DFT results

Calculations on Au₅CoSn₆ (P-3m1) with PBE yield a cell volume per atom of 22.4 Å³ per atom.

With PBE, we obtain for BaO₆SrZr₂ (Pmm2) a cell volume per atom of 15.0 Å³ per atom.

Calculations on L11 CuPt (R-3m) with PET-OMat-S (machine-learned potential) yield a cell volume per atom of 13.9 Å³ per atom.

With PBE, we obtain for CaMgP₄V₂ (P4/mmm) a cell volume per atom of 17.3 Å³ per atom.

Calculations on HfMgO₆Sc₂ (P-3m1) with r2SCAN yield a cell volume per atom of 12.2 Å³ per atom.

With PBEsol, we obtain for InSbSeTe2 (Imm2) (-1.2% biaxial strain in the (001) plane) a cell volume per atom of 28.1 Å³ per atom.

With CHGNet 0.3.0 (machine-learned potential), we obtain for NiPtV (Imm2) (-1.2% biaxial strain in the (010) plane) a cell volume per atom of 13.1 Å³ per atom.

As measured, unstrained WB4 (P63/mmc) has a volume of 7.42 Å³/atom (diffraction). With r2SCAN, we obtain for WB₄ (tungsten tetraboride) (Immm) (+1.5% biaxial strain in the (001) plane) a cell volume per atom of 8.8 Å³ per atom.